{"compound": "TiNF", "space_group": "F-43m", "method": "PET-MAD-S 1.6 (machine-learned potential)", "mean atomic volume [Å3/atom]": 9.8}
{"compound": "tantalum diselenide", "space_group": "P6_3/mmc", "system": "+1.5% (0001) biaxial strain", "method": "r²SCAN+rVV10", "mean atomic volume [Å3/atom]": 23.0, "experiment": "unstrained TaSe2 (P63/mmc): volume 21.58 Å³/atom (diffraction)"}
{"compound": "β-gallium(III) nitride", "system": "uniaxial [001] strain of +2.4%", "method": "PET-OMAD-S (machine-learned potential)", "mean atomic volume [Å3/atom]": 11.5, "experiment": "unstrained GaN (P63mc): volume 11.52 Å³/atom (diffraction)"}
{"compound": "thallium gallium sulfide", "space_group": "P-6m2", "method": "HSE03", "calculated Eg [eV]": 0.85, "experiment": "TlGaS2 (C2/c): band gap 2.45 eV (direct)"}
{"compound": "Hf2Zr2S3Se5", "system": "sheet", "method": "hybrid DFT (HSE06)", "ionization energy [eV]": 6.21}
{"compound": "ZrW4Ti3Si8", "space_group": "Pm", "method": "DFT (r2SCAN)", "N(E) within ~0.4 eV of EF [states/eV per atom]": 0.551, "spin polarization ratio near the Fermi energy [%]": 0.86, "highest spin magnetic moment among all atomic sites [μB]": 0.263}
{"compound": "AlN", "space_group": "F-43m", "system": "at 3 GPa", "method": "DFT-PBE", "average high-frequency dielectric constant": 4.595, "experiment": "AlN (zinc blende, F-43m) at ambient pressure: electronic permittivity 4.2"}
{"compound": "InAl2N3", "space_group": "Cm", "method": "HSE06@PBE", "calculated direct band gap [eV]": 2.913}
{"compound": "GeCTe4", "space_group": "C2", "method": "DFT (r2SCAN)", "calculated direct band gap [eV]": 0.704}
{"compound": "MgSnO2", "space_group": "Pmm2", "system": "Pmm2-type order, 67% pairs of dissimilar atoms", "method": "r²SCAN0", "calculated Eg [eV]": 2.84}
{"compound": "Sc2InGaSe6", "space_group": "R3", "system": "+2% (0001) biaxial strain", "method": "DFT (r2SCAN)", "calculated direct band gap [eV]": 1.182}
{"compound": "rhombohedral germanium monotelluride", "system": "uniaxial [0001] strain of +1.2%", "method": "DFT-PBEsol", "mean transverse strain ε_trans [%]": -0.265}
{"compound": "CuAu-ordered GaAlAs2", "space_group": "P-4m2", "system": "-1% (001) biaxial strain", "method": "DFT-PBE", "a-axis lattice constant [Å]": 4.022, "c lattice constant [Å]": 5.783, "density ρ [g cm⁻³]": 4.377, "average nearest-neighbor distance [Å]": 2.474, "shortest center-to-vertex distance in the As coordination polyhedron [Å]": 2.472, "maximum first-shell As–neighbour separation r_max [Å]": 2.481}
{"compound": "Bi2S3", "space_group": "R-3m", "method": "PBE+D3(BJ)", "mean atomic volume [Å3/atom]": 25.5, "experiment": "Bi2S3 (Pnma): volume 25.11 Å³/atom (diffraction)"}
{"compound": "GaAlAsSb", "space_group": "P3m1", "method": "DFT (LDA)", "electron effective mass m* [mₑ]": 0.13}
{"compound": "Ag4InBi", "space_group": "P-6m2", "system": "under 8 GPa pressure", "method": "AM05", "mean atomic volume [Å3/atom]": 18.7}
{"compound": "wurtzite AlSb", "space_group": "P63mc", "system": "+2.25% shear strain between [11-20] and [0001]", "method": "HSE06@PBE", "calculated Eg [eV]": 1.57, "experiment": "unstrained AlSb (F-43m): band gap 1.6 eV (300 K)"}
{"compound": "HgMgSeTe", "space_group": "R3m", "method": "DFT-PBE", "incompressibility [GPa]": 38}
{"compound": "Ti3VO8", "space_group": "Cmmm", "system": "+2.4% equibiaxial strain in (100), other strain components zero", "method": "DFT-PBEsol", "highest spin magnetic moment among all atomic sites [μB]": 0.852, "strain energy [meV atom⁻¹]": 20.91, "mean in-plane normal stress in the tension-positive convention [GPa]": 13.35}
{"compound": "AlNbO4", "space_group": "Cmmm", "system": "+2.4% biaxial strain in the (010) plane, other dimensions held", "method": "DFT-PBE", "average nearest-neighbor distance [Å]": 1.994, "shortest center-to-vertex distance in the O coordination polyhedron [Å]": 1.986, "maximum first-shell O–neighbour separation r_max [Å]": 2.017}
{"compound": "rhodium sesquioxide", "space_group": "R-3c", "system": "+0.8% (0001) biaxial strain", "method": "HSE06@PBE", "calculated direct band gap [eV]": 2.122, "experiment": "unstrained Rh2O3 (III, Pbca): band gap 1.2 eV"}
{"compound": "diindium pentatelluride", "space_group": "I4/m", "method": "GW (G0W0@PBE)", "calculated direct band gap [eV]": 1.289}
{"compound": "Li2CoSi2O6", "space_group": "C2/c", "method": "DFT (r2SCAN)", "total magnetic moment per atom [μB/atom]": 0.27}
{"compound": "BaBrI", "space_group": "P3m1", "method": "rev-vdW-DF2", "density ρ [g cm⁻³]": 4.170, "average nearest-neighbor distance [Å]": 3.310, "a-axis lattice constant [Å]": 5.043, "c lattice constant [Å]": 6.221, "avg. NN distance at the Ba site (6 neighbors) [Å]": 3.353, "experiment": "BaBrI (Pnma): density 5.2 g/cm³ (single crystal, Eu-doped)"}